[HSEsol] PtAg3 (Pm-3m), +1% uniaxial strain along [111] (remark: without LO-TO splitting): highest optical phonon frequency at Γ = 185 cm^-1
[PBEsol] Ga4AlSb5 (I-4m2): Hill shear modulus = 30.91 GPa, E_Hill = 77.42 GPa, c11 = 98.74 GPa, c12 = 19.86 GPa, c13 = 37.76 GPa
[PBEsol] rhodium diarsenide (RhAs2) (P2_1/c) (remark: without LO-TO splitting): highest optical phonon frequency at Γ = 300 cm^-1
[HSE06] PbTiO3 (C2/m): volume per atom = 14.3 A^3/atom [experiment: PbTiO3 (P4mm): volume 12.62 Å³/atom (298 K, diffraction)]
[r2SCAN+SOC] BaSc2Te4 (Cccm): hole effective mass (harmonic mean over directions) = 1.284 m_e
[HSE06] TaNb2N (C2/m): calculated band gap = 0.00 eV
[r2SCAN] ordered Sr0.5Ca0.5SnTe2 (P2/m): effective mass of electrons = 0.22 m_e
[HSE06] CaCdAg4S4 (C2/m): mean Cd-site bond distance (CN = 6) = 2.811 Å
[SevenNet-0 (machine-learned potential)] TaWIr10 (C2/m): volume per atom = 14.9 A^3/atom
[PBEsol+D3(BJ)] zinc-blende aluminium nitride, -1.5% uniaxial strain along [111], other dimensions held: strain-induced change in total energy = 3.461 meV/atom, applied uniaxial stress (σ > 0 for tension) = -6.855 GPa
[rVV10] ordered VS1.25Te0.75 (P3m1): wavenumber of the lowest-lying optical phonon at the Brillouin zone centre (negative if imaginary) = -95.40 cm^-1
[HSE06] Ta3OsRu2Fe3Zn3 (Imm2) (remark: doubtful): volume per atom = 14.5 A^3/atom
[PBEsol] Li2HgSiS3Te (Cm): effective mass of electrons = 0.21 m_e
[r2SCAN] Sc4YAl3N8 (R3m): hole effective mass (harmonic mean over directions) = 0.445 m_e
[HSE12s] ScZrSiGeAs2 (Pmm2): density of states N(E) averaged over approximately E_F ± 0.4 eV = 0.419 states/eV per atom, mixing energy relative to ScZrGe2As2 and ScZrSi2As2 in the P4mm structure = 4.183 meV/atom
[HSE06] potassium tantalum oxide (KTaO3) (Pm-3m): calculated minimum direct energy gap = 4.168 eV [experiment: smallest direct gap 4.15 eV (295 K, spectroscopic ellipsometry)]
[vdW-DF2] LaNiCuGa (R3m) (remark: doubtful: it includes the strain energy of another functional's geometry): formation energy from the elements = -0.31 eV atom⁻¹
[r2SCAN] MoZn2Ga (P4/mmm): wavenumber of the lowest-lying optical phonon at the Brillouin zone centre (negative if imaginary) = 148.9 cm^-1, 300 K lattice-scattering resistivity in the basal plane = 33.12 micro-ohm cm, ρ_ph(300 K) along c = 55.67 micro-ohm cm, electron-phonon coupling strength λ = 0.835, electronic mean free path at T = 300 K = 5.448 nm
[r2SCAN] Ba2SeH2 (P-3m1): hole effective mass (harmonic mean over directions) = 0.709 m_e
[r2SCAN+rVV10] AlSiS (C2/m): volume per atom = 21.4 A^3/atom
[r2SCAN] Ta2Sn (I4/mmm): density of states N(E) averaged over approximately E_F ± 0.2 eV = 0.389 states/eV per atom, ⟨v_F⟩ = 5.454 10⁵ m/s, Hill shear modulus = 90.14 GPa, E_Hill = 231.2 GPa, c11 = 260.0 GPa, c12 = 145.6 GPa
[LDA] Ba4Tl3InBi2As2 (Cm) (remark: doubtful: it includes the strain energy of another functional's geometry): formation energy from the elements = -0.68 eV atom⁻¹
[PBEsol] W2Cu3Zn (P4/mmm): resistivity ρ at 300 K = 14.5 micro-ohm cm
[r2SCAN] Ti4C3N (Pm-3m): density of states N(E) averaged over approximately E_F ± 0.2 eV = 0.208 states/eV per atom
[r2SCAN] Ge9C (R3m), +1.6% uniaxial strain along [0001]: density of states N(E) averaged over approximately E_F ± 0.2 eV = 0.065 states/eV per atom, strain-induced change in total energy = 2.823 meV/atom, applied uniaxial stress (σ > 0 for tension) = 2.719 GPa
[PET-OMat-S (machine-learned potential)] ordered Sn0.5Si0.5PbO4 (C2/m) (remark: without LO-TO splitting): highest optical phonon frequency at Γ = 687 cm^-1
[HSE06] Pb2AlNbO6 (P4/mmm): calculated band gap = 1.81 eV
[RPA@r2SCAN] zinc silicofluoride (ZnSiF6) (R-3): formation energy from the elements = -3.07 eV atom⁻¹
[PBEsol] GaAl3As2PSb (Pm), +0.5% biaxial strain in the (001) plane: wavenumber of the lowest-lying optical phonon at the Brillouin zone centre (negative if imaginary) = 50.87 cm^-1
[MACE-MPA-0 (machine-learned potential)] Hf2Ti2CN3 (Cmmm): volume per atom = 10.9 A^3/atom
[PBEsol] Mg4SSe2Te (P-4m2): c33 = 51.54 GPa, c44 = 20.14 GPa, Poisson's ratio from the Hill-averaged bulk and shear moduli = 0.362, polycrystalline longitudinal elastic wave velocity v_l = 4.503 km/s, transverse acoustic velocity v_T in polycrystalline form = 2.095 km/s, Debye temperature (elastic) = 234.8 K
[TM] NaAg2BiBr3Cl3 (P1) (remark: doubtful): hole effective mass (harmonic mean over directions) = 1.801 m_e